MnGa3O6 (C2/c) | r2SCAN+U | net magnetic moment μ: 0.00 Bohr magnetons per atom
ScCo (Pm-3m) | r2SCAN meta-GGA | cell volume per atom: 15.4 Å³ per atom [experimental value: volume 15.55 Å³/atom (diffraction)]
U4Co4AlGe (P-4) | r2SCAN meta-GGA (remark: the magnetic order is undecided) | net magnetic moment μ: 0.52 Bohr magnetons per atom
Ba3MgO4 (Cmcm) | r2SCAN meta-GGA | net magnetic moment μ: 0.00 Bohr magnetons per atom